Calculated properties

GGA-PBEsol gives B2PN (space group I-42d, tetragonal) a static dielectric constant κ of 9.1.

r²SCAN gives Gd3Sc3TeO12 (space group R3, rhombohedral) a Poisson's ratio νH in the Hill approximation of 0.295, a longitudinal acoustic velocity (polycrystalline average) of 6.293 km/s, a transverse acoustic velocity vT in polycrystalline form of 3.391 km/s and a θD from the mean sound velocity of 482.3 K.

OFR2 predicts that Mo3Ru2Ni (space group P-6m2, hexagonal) has a density of states within about 0.2 eV of the Fermi energy of 0.851 states/eV per atom.

HSE06+D3(BJ) gives VS2 (space group P63/mmc) a highest spin moment of any atom of 1.105 Bohr magnetons.

Experimentally, InP (F-43m) has a bulk modulus of 71 GPa (cubic). GGA-PBEsol predicts that InP (indium phosphide) has a bulk modulus K of 67 GPa.

PET-OMat-S (machine-learned potential) gives Zr2Si3C5 (space group Imm2, orthorhombic) a Hill shear modulus of 99.62 GPa, a Young's modulus E in the Hill approximation of 250.7 GPa, a Poisson's ratio νH in the Hill approximation of 0.258, a longitudinal acoustic velocity (polycrystalline average) of 8.110 km/s, a transverse acoustic velocity vT in polycrystalline form of 4.630 km/s and a θD from the mean sound velocity of 675.2 K.

BEEF-vdW gives BaPb3Se4 (space group Cmmm) a Hill shear modulus of 22.77 GPa, a Young's modulus E in the Hill approximation of 57.66 GPa, a Poisson's ratio νH in the Hill approximation of 0.266, a longitudinal acoustic velocity (polycrystalline average) of 3.229 km/s and a transverse acoustic velocity vT in polycrystalline form of 1.823 km/s.

r²SCAN predicts that MgBeSi2As4 (space group I-4, tetragonal) has an elastic tensor component C13 of 55.02 GPa, an elastic tensor component C33 of 115.0 GPa, an elastic tensor component C44 of 56.79 GPa, a Poisson's ratio νH in the Hill approximation of 0.253, a longitudinal acoustic velocity (polycrystalline average) of 5.890 km/s and a transverse acoustic velocity vT in polycrystalline form of 3.385 km/s.

r²SCAN gives CdPbTeO6 (space group P312) an average volume per atom of 13.5 Å3/atom.

r²SCAN gives ordered Hg0.5Zn0.5Te (space group Cm, monoclinic) an average volume per atom of 31.8 Å3/atom.

mBEEF gives LuScAs2O8 (space group I-4, tetragonal) a ΔHf of -2.54 eV atom⁻¹.

GGA-PBEsol gives MgPd5As (space group P4/mmm, tetragonal) a bulk modulus K of 158 GPa.

BLYP predicts that MgCd2Zn2S5 (space group Imm2, orthorhombic) has a transverse acoustic velocity vT in polycrystalline form of 2.449 km/s and a θD from the mean sound velocity of 280.9 K.

Experimentally, unstrained ZnTe (F-43m) has a volume of 28.08 Å³/atom (diffraction). r²SCAN gives ZnTe (space group F-43m) (+1.2% uniaxial strain along [001]) an average volume per atom of 28.6 Å3/atom.

SevenNet-l3i5+D3(BJ) (machine-learned potential) gives B2Se2ClF (space group Amm2, orthorhombic) an average volume per atom of 24.6 Å3/atom.

AM05 gives NaRhF6 (space group R-3, rhombohedral) ((0001) plane strained biaxially by -1.6%) a density of states within about 0.2 eV of the Fermi energy of 0.884 states/eV per atom, a spin polarization near the Fermi level of -99.95 % and a highest spin moment of any atom of 1.115 Bohr magnetons.